cubic AlB3P4 [P-43m], uniaxially strained by +4.5% along [111], zero transverse strain / LDA / electron effective mass: 0.39 m_0
LiCaAlF6 [P-31c] / HSE06@PBE / calculated band gap Eg: 10.16 eV; vs measured: optical gap = 11.07 eV (VUV absorption edge at 112 nm)
tetragonal VLi2Te2 [P-4m2] / rSCAN (remark: doubtful: it includes the strain energy of another functional's geometry) / E_f: -0.76 eV/atom
willemite-II trisilicon tetranitride, biaxial ε∥ = -4.5%, (110) plane / GFN1-xTB (tight binding) / electron effective mass: 0.71 m_0; vs measured: Si3N4 (amorphous): electron mass = 0.5 m_e (film, approximate value)
Li4Fe3CoO8 [R-3m] / LDA / magnetic moment: 0.19 μB per atom
CdSeMoO6, sheet, +1% biaxial strain in its plane / LDA / conduction band minimum below the vacuum level: 5.58 eV
monoclinic SnGe2Se3 [C2/m], biaxial ε∥ = +2.25%, (010) plane / PBE / longest center-to-vertex distance in the Sn coordination polyhedron: 3.219 Å / lattice strain perpendicular to the (010) planes: -1.070 %
AlB2-type YB2 [P6/mmm] / optB88-vdW / near-Fermi-level density of states (DOS, window half-width ≈ 0.2 eV): 0.312 states/eV per atom / average Fermi velocity: 6.090 10⁵ m/s
GaAl6P7 [Cm] / r2SCAN / shortest Ga–neighbor distance in the first coordination shell: 2.369 Å / longest center-to-vertex distance in the Ga coordination polyhedron: 2.370 Å
monoclinic ZnMg5O6 [C2/m] / PBE (remark: doubtful) / harmonic mean of the directional hole effective masses: 1.562 m_0
tetragonal Al2CoRu [P4/mmm], -1% uniaxial strain parallel to [110] / LDA / near-Fermi-level density of states (DOS, window half-width ≈ 0.2 eV): 0.578 states/eV per atom / average Fermi velocity: 4.136 10⁵ m/s
monoclinic SrC2N2Te2 [C2/c] / PBEsol (remark: doubtful) / electron effective mass: 1.44 m_0
orthorhombic Zn3O2S [Imm2], pressure: 3 GPa / LDA (remark: doubtful) / harmonic mean of the directional hole effective masses: 0.367 m_0
B2 rubidium bromide, +2.25% uniaxial strain parallel to [110] / r2SCAN / V/N: 35.6 Å³/atom; vs measured: unstrained RbBr (Fm-3m): volume = 40.65 Å³/atom (diffraction)
monoclinic GeSi2 [C2/m], biaxial ε∥ = -4.5%, (001) plane / Tersoff (force field) / V/N: 19.5 Å³/atom
Al4SbAs3 [P-43m] / PBE (remark: without LO-TO splitting) / highest-frequency Γ mode without LO–TO splitting: 376 cm⁻¹
CaZrSi2 [Amm2] / PBEsol / total density of states (TDOS) at EF: 0.472 states/eV per atom / average Fermi velocity: 4.104 10⁵ m/s
InSb3SeTe5 [Pm] / LDA / V/N: 29.5 Å³/atom
CdI2-type hafnium(IV) selenide / optB88-vdW (remark: without LO-TO splitting) / highest-frequency Γ mode without LO–TO splitting: 212 cm⁻¹
tetragonal AlRuBi2O6 [P4/mmm] / MACE-MPA-0 (machine-learned potential) (remark: without LO-TO splitting) / highest-frequency Γ mode without LO–TO splitting: 688 cm⁻¹
tetragonal NiRuZrSi2 [I-4m2] / PBE / lattice constant a: 3.835 Å / c: 9.991 Å / mass density: 6.940 g/cc / mean nearest-neighbour distance: 2.457 Å
tetragonal Ruddlesden-Popper Hf2Sr3O7 [I4/mmm], pressure: 1.5 GPa / HSE06 / calculated band gap Eg: 5.24 eV
tetragonal Ru9WTa2 [P4/mmm], biaxial ε∥ = +0.5%, (001) plane / SevenNet-0 (machine-learned potential) / energy relative to the unstrained structure: 0.321 meV per atom / average in-plane normal stress (+ tensile, − compressive): 0.686 GPa
trigonal Fe8NbHf3 [P3m1], FM / PBE / near-Fermi-level density of states (DOS, window half-width ≈ 0.4 eV): 0.963 states/eV per atom / degree of spin polarisation around EF: -6.10 % / maximum local spin moment: 1.936 μB
trigonal Cd2AsCl [P3m1], pressure: 1.5 GPa / PBE+D3(BJ) / softest optical mode frequency at q = 0 (negative if unstable): 18.89 cm⁻¹
cubic manganese monotelluride [Fm-3m] / HSEsol (remark: not the ground state) / maximum local spin moment: 4.476 μB; vs measured: MnTe (NiAs type, P63/mmc): ordered moment = 5 μB (for Mn)
rhombohedral rhenium(VI) chloride [R-3], uniaxially strained by -3% along [0001], zero transverse strain / r2SCAN+rVV10 / mean nearest-neighbour distance: 2.281 Å / shortest Cl–neighbor distance in the first coordination shell: 2.281 Å / longest center-to-vertex distance in the Cl coordination polyhedron: 2.281 Å
TiTaAl6 [Cmmm] / r2SCAN / longest center-to-vertex distance in the Ti coordination polyhedron: 2.866 Å
rhombohedral AlInSbAs [R3m], with the lattice vectors of InGaSbAs / PBE / mean nearest-neighbour distance: 2.656 Å / average Al-site bond length (4 nearest neighbors): 2.640 Å
L10 NiFe [P4/mmm], +3% biaxial strain in the (100) plane / PBEsol / softest optical mode frequency at q = 0 (negative if unstable): 188.1 cm⁻¹
Zn5SSe2Te2 [Imm2], -0.8% uniaxial strain along [100] / Stillinger-Weber (force field) / V/N: 24.5 Å³/atom
monoclinic ordered Zr0.25Ti0.75N [C2/m], -1.5% uniaxial strain parallel to [001] / WC / near-Fermi-level density of states (DOS, window half-width ≈ 0.2 eV): 0.404 states/eV per atom / energy relative to the unstrained structure: 2.712 meV per atom / uniaxial tensile stress (negative in compression): -5.835 GPa